First-principles data

Crystal & Symmetry & System & measured & Functional & Remark & Result \\
\hline
HZn2BO4 & P21 & Cu_Zn center (site 2 of 2), 1 in every 8 substituted & undoped HZn2BO4 (P21): band gap 5.33 eV (powder, 295 K, diffuse reflectance) & r²SCAN+rVV10 & doubtful: it relaxed to a cell whose proportions differ from the given one's by over 8% & calculated largest gap near EF 1.691 eV; calculated energy separation between the highest filled and lowest empty states 1.224 eV \\
RuIr3Co3 & P63/m & neutral Co vacancy, 28-atom cell, from the pure elements & - & DFT-PBEsol & - & E_f 1.86 eV \\
Y2SiSe & P4/mmm & neutral Va_Si center, 32-site supercell & - & DFT-r2SCAN & - & electronic DOS in a window of about ±0.4 eV centered on the Fermi energy 0.289 states/eV per atom \\
Zr4PtAg & P4/mmm & (110) surface, 9.4 Å film & - & r²SCAN+SOC & - & work function Φ 3.75 eV \\
TlInF3 & C2/m & (010) surface, 4.4 Å film & - & DFT-r2SCAN & - & mean NN distance 2.163 Å; z_max − z_min of the slab's atomic positions 4.671 Å; minimum interatomic distance 2.050 Å \\
La2NiAl4Ge2(101) & I4/mmm & 16.6 Å thick layer & - & DFT-PBEsol & - & work function Φ 3.57 eV \\
TaWO4 & - & (100)-cut slab, thickness ≈ 8 Å, indexed as {001} in the underlying tetragonal cell, Mo substituted for the outermost Ta & - & DFT-HSE06 & - & calculated VBM–CBM gap 0.00 eV \\
Ti3SiO & Cmcm & - & - & HSEsol & - & electronic DOS in a window of about ±0.4 eV centered on the Fermi energy 0.318 states/eV per atom \\
CoTeI & Pmmn & - & - & optB88-vdW & - & electronic DOS in a window of about ±0.4 eV centered on the Fermi energy 0.654 states/eV per atom \\
CaSb2F12 & C2 & freestanding sheet, 2-layer slab & - & HSEsol & - & valence band maximum below the vacuum level 12.48 eV \\
Sc5Co4Pd & P4/mmm & (110) surface, 6.5 Å film & - & DFT-PBEsol & - & surface formation energy 1.80 J m⁻² \\
GaBSb2 & R3m & Sn_Ga center, x_Sn = 14.3% & - & DFT-PBEsol & - & lattice parameter along the a axis 4.009 Å; cell length c 20.18 Å; average nearest-neighbor distance at the 4-coordinate dopant site 2.740 Å; ΔV_atom/V_atom 1.800 % \\